How well do first-principles methods describe Na6Nb8O15(PO4)5 (R32)?

Volume
- calculated, DFT (r2SCAN): 12.84 Å³/atom
- experiment: 12.78 Å³/atom (diffraction)